DFT results

Calculations on Zr6RhGe2 in P-62m with a learned potential, at 300 K with vibrations, on a structure that the potential relaxed and DFT didn't yield a vibrationally corrected equilibrium volume at room temperature (machine learning interatomic potential) of 19.97 Å3/atom.
When MgIr2 (P63/mmc) is measured, the volume is 16.17 Å³/atom (diffraction). With a learned potential, at 300 K with vibrations, on a structure that the potential relaxed and DFT didn't, we obtain for MgIr2 in P63/mmc a vibrationally corrected equilibrium volume at room temperature (machine learning interatomic potential) of 16.13 Å3/atom.
With a learned potential, at 300 K with vibrations, on a structure that the potential relaxed and DFT didn't, we obtain for La4In3 in I-43d a vibrationally corrected equilibrium volume at room temperature (machine learning interatomic potential) of 32.94 Å3/atom.
Calculations on LiFe2Co2P12 in C2/m with a learned potential, at 300 K with vibrations, on a structure that the potential relaxed and DFT didn't yield a vibrationally corrected equilibrium volume at room temperature (machine learning interatomic potential) of 13.68 Å3/atom.
Calculations on Hg3Tl4 in I-43d with a learned potential, at 300 K with vibrations, on a structure that the potential relaxed and DFT didn't yield a vibrationally corrected equilibrium volume at room temperature (machine learning interatomic potential) of 27.76 Å3/atom.
Calculations on Mo2P3 in P-6m2 with a learned potential, at 300 K with vibrations, on a structure that the potential relaxed and DFT didn't yield a vibrationally corrected equilibrium volume at room temperature (machine learning interatomic potential) of 15.45 Å3/atom.
With a learned potential, at 300 K with vibrations, on a structure that the potential relaxed and DFT didn't, we obtain for Zr5Os3N in P63/mcm a vibrationally corrected equilibrium volume at room temperature (machine learning interatomic potential) of 17.07 Å3/atom.
Calculations on BaOs4Bi12 in Im-3 with a learned potential, at 300 K with vibrations, on a structure that the potential relaxed and DFT didn't yield a vibrationally corrected equilibrium volume at room temperature (machine learning interatomic potential) of 27.17 Å3/atom.
Calculations on MgTcB4 in Pbam with a learned potential, at 300 K with vibrations, on a structure that the potential relaxed and DFT didn't yield a vibrationally corrected equilibrium volume at room temperature (machine learning interatomic potential) of 9.60 Å3/atom.
With a learned potential, at 300 K with vibrations, on a structure that the potential relaxed and DFT didn't, we obtain for HoPd7Ge2 in I4/mmm a vibrationally corrected equilibrium volume at room temperature (machine learning interatomic potential) of 16.43 Å3/atom.
Calculations on Rh5Zn2SiB2 in P4/mbm with a learned potential, at 300 K with vibrations, on a structure that the potential relaxed and DFT didn't yield a vibrationally corrected equilibrium volume at room temperature (machine learning interatomic potential) of 12.06 Å3/atom.
Calculations on NaZr2TiN4 in Cmmm with a learned potential, at 300 K with vibrations, on a structure that the potential relaxed and DFT didn't yield a vibrationally corrected equilibrium volume at room temperature (machine learning interatomic potential) of 11.39 Å3/atom.
With a learned potential, at 300 K with vibrations, on a structure that the potential relaxed and DFT didn't, we obtain for NaCa3N in P63/mmc a vibrationally corrected equilibrium volume at room temperature (machine learning interatomic potential) of 30.06 Å3/atom.
With a learned potential, at 300 K with vibrations, on a structure that the potential relaxed and DFT didn't, we obtain for AlIrTa2O8 in Imm2 a vibrationally corrected equilibrium volume at room temperature (machine learning interatomic potential) of 10.78 Å3/atom.
Calculations on Zr3Nb2Al3B in P63/mcm with a learned potential, at 300 K with vibrations, on a structure that the potential relaxed and DFT didn't yield a vibrationally corrected equilibrium volume at room temperature (machine learning interatomic potential) of 17.48 Å3/atom.
With a learned potential, at 300 K with vibrations, on a structure that the potential relaxed and DFT didn't, we obtain for SrOsB4 in Cmmm a vibrationally corrected equilibrium volume at room temperature (machine learning interatomic potential) of 10.98 Å3/atom.
Calculations on YAl6SiP8 in P3m1 with a learned potential, at 300 K with vibrations, on a structure that the potential relaxed and DFT didn't yield a vibrationally corrected equilibrium volume at room temperature (machine learning interatomic potential) of 20.47 Å3/atom.
Experiment gives CeCr2B6 (Immm) a volume of 9.40 Å³/atom (diffraction). With a learned potential, at 300 K with vibrations, on a structure that the potential relaxed and DFT didn't, we obtain for CeCr2B6 in Immm a vibrationally corrected equilibrium volume at room temperature (machine learning interatomic potential) of 9.32 Å3/atom.
Calculations on K3BaBiTe in P-6m2 with a learned potential, at 300 K with vibrations, on a structure that the potential relaxed and DFT didn't yield a vibrationally corrected equilibrium volume at room temperature (machine learning interatomic potential) of 38.98 Å3/atom.
With a learned potential, at 300 K with vibrations, on a structure that the potential relaxed and DFT didn't, we obtain for LaTeBr in Pnma a vibrationally corrected equilibrium volume at room temperature (machine learning interatomic potential) of 29.90 Å3/atom.
Calculations on Co2BeSi in Fm-3m with a learned potential, at 300 K with vibrations, on a structure that the potential relaxed and DFT didn't yield a vibrationally corrected equilibrium volume at room temperature (machine learning interatomic potential) of 9.56 Å3/atom.
With a learned potential, at 300 K with vibrations, on a structure that the potential relaxed and DFT didn't, we obtain for Mg2Ir4CuSiB2 in P4/mbm a vibrationally corrected equilibrium volume at room temperature (machine learning interatomic potential) of 12.39 Å3/atom.
Calculations on Ta5Ga3 in I4/mcm with a learned potential, at 300 K with vibrations, on a structure that the potential relaxed and DFT didn't yield a vibrationally corrected equilibrium volume at room temperature (machine learning interatomic potential) of 16.72 Å3/atom.
With a learned potential, at 300 K with vibrations, on a structure that the potential relaxed and DFT didn't, we obtain for Ba4Hg3 in I-43d a vibrationally corrected equilibrium volume at room temperature (machine learning interatomic potential) of 39.99 Å3/atom.
With a learned potential, at 300 K with vibrations, on a structure that the potential relaxed and DFT didn't, we obtain for BaSrPb in Pnma a vibrationally corrected equilibrium volume at room temperature (machine learning interatomic potential) of 41.27 Å3/atom.
With a learned potential, at 300 K with vibrations, on a structure that the potential relaxed and DFT didn't, we obtain for filled skutterudite BaOs4As12 a vibrationally corrected equilibrium volume at room temperature (machine learning interatomic potential) of 18.64 Å3/atom.
With a learned potential, at 300 K with vibrations, on a structure that the potential relaxed and DFT didn't, we obtain for Mo2CoGa2B2 in Cmmm a vibrationally corrected equilibrium volume at room temperature (machine learning interatomic potential) of 11.51 Å3/atom.
With a learned potential, at 300 K with vibrations, on a structure that the potential relaxed and DFT didn't, we obtain for holmium orthoniobate in C2/c a vibrationally corrected equilibrium volume at room temperature (machine learning interatomic potential) of 12.19 Å3/atom.
Calculations on MgZnMo3N5 in P3m1 with a learned potential, at 300 K with vibrations, on a structure that the potential relaxed and DFT didn't yield a vibrationally corrected equilibrium volume at room temperature (machine learning interatomic potential) of 9.80 Å3/atom.
With a learned potential, at 300 K with vibrations, on a structure that the potential relaxed and DFT didn't, we obtain for C40 niobium digermanide a vibrationally corrected equilibrium volume at room temperature (machine learning interatomic potential) of 16.11 Å3/atom.
Calculations on Y3Au3Bi2Sb2 in I213 with a learned potential, at 300 K with vibrations, on a structure that the potential relaxed and DFT didn't yield a vibrationally corrected equilibrium volume at room temperature (machine learning interatomic potential) of 24.45 Å3/atom.
With a learned potential, at 300 K with vibrations, on a structure that the potential relaxed and DFT didn't, we obtain for Zr3Mo2Ge3B in P63/mcm a vibrationally corrected equilibrium volume at room temperature (machine learning interatomic potential) of 15.98 Å3/atom.